Calculated properties

Na₂NiO₂ (R3̄m, #166) by SevenNet-0 (machine-learned potential) → cell volume per atom 16.6 Å³/atom; vs experimental value: Na2NiO2 (Cmc21): volume 11.84 Å³/atom (diffraction)
AuAl (P6/mmm, #191) by EAM (force field) → lowest zone-center optical phonon frequency (negative if imaginary) -63.81 1/cm
MoPt6Zn (P4/mmm) by MACE-MPA-0 (machine-learned potential) → lowest zone-center optical phonon frequency (negative if imaginary) 82.72 1/cm
Sc₃ZrSn₂ (P4̄m2, #115) by PET-MAD-S 1.6 (machine-learned potential) (remark: without LO-TO splitting) → highest-frequency Γ mode without LO–TO splitting 245 1/cm
Ba₂ScAuO₄ (P4/mmm, #123) by r²SCAN0 → computed band-gap energy 3.97 eV
Zr₃ScAu₄ (I4mm, #107) by HSE06 → density of states within about 0.2 eV of the Fermi energy 0.465 states/eV per atom
B19 TiAu (Pmma, #51), +0.5% biaxial strain in the (001) plane by PBEsol → cell volume per atom 16.3 Å³/atom; vs experimental value: unstrained TiAu (Pm-3m): volume 17.23 Å³/atom (diffraction)
CaV₂O₅ (Pmmn, #59) by B3PW91 → computed band-gap energy 3.31 eV
SrAg2Se2 (P-3m1) by SCAN → formation energy per atom -0.98 eV per atom
NbPt3 (P63/mmc) by rSCAN → density of states within about 0.4 eV of the Fermi energy 0.572 states/eV per atom
ilmenite CdSnO₃ (R3̄, #148), +1.5% uniaxial strain along [11-20], other dimensions held by HSE06 → computed lowest direct bandgap 2.798 eV, E_strain 2.481 meV/atom, tension-positive uniaxial stress 4.041 GPa; vs experimental value: unstrained CdSnO3 (ilmenite, R-3): band gap 3.07 eV
SrAu₂ (Fd3̄m, #227), on the lattice of SrPd2 by revTPSS → density of states within about 0.2 eV of the Fermi energy 0.558 states/eV per atom
LaPd2Al (P63/mmc) by r2SCAN → formation energy per atom -0.91 eV per atom
Cu2HgSnS2Te2 (Fmm2) by WC → density of states within about 0.2 eV of the Fermi energy 0.121 states/eV per atom
CaCN₂ (R3̄m, #166) by PET-OMAD-S (machine-learned potential) → formation energy per atom -0.96 eV per atom; vs experimental value: formation enthalpy -350.6 kJ/mol (F5_1, 298 K)
Na3ZnF6 (C2/m) by PBEsol → elastic Debye temperature θD 320.2 K
SrCuGe (P63/mmc) by r2SCAN → room-temperature resistivity 26.4 μΩ-cm
NiZnGe (P4/nmm, #129) by PBEsol → room-temperature resistivity 13.7 μΩ-cm
Nb₂Mo₃N₅ (P6̄m2, #187), on the lattice of W2Mo3N5 by PBEsol → mean nearest-neighbour (NN) spacing 2.165 Å, mean Nb-site bond distance (CN = 6) 2.188 Å
TiPd2Zn (P4/mmm) by TM (remark: doubtful: it includes the strain energy of another functional's geometry) → formation energy per atom -0.53 eV per atom
gamma′-Co₄N, +2.4% biaxial strain in the (001) plane, other dimensions held by r2SCAN → density of states within about 0.2 eV of the Fermi energy 0.967 states/eV per atom, spin polarization near EF -81.17 %, maximum site-projected spin moment 2.116 μB, E_strain 18.43 meV/atom, mean in-plane normal stress in the tension-positive convention 11.38 GPa; vs experimental value: Co4N (Pm-3m): ordered moment 1.75 μB (film, for Co, 17 K, polarised neutron reflectivity at 0.5 T)
KRbIn₂As₂O (Cm, #8) by MS2 (remark: doubtful: it includes the strain energy of another functional's geometry) → formation energy per atom -0.79 eV per atom
VTe2 (P-6m2), on the lattice of MoTe2 by vdW-DF-cx → total magnetic moment per atom 0.30 μB/atom
Ta₂W₃Ti₂ (R3̄m, #166), on the lattice of Ta2W3Mo2 by r²SCAN+SOC → density of states within about 0.2 eV of the Fermi energy 1.180 states/eV per atom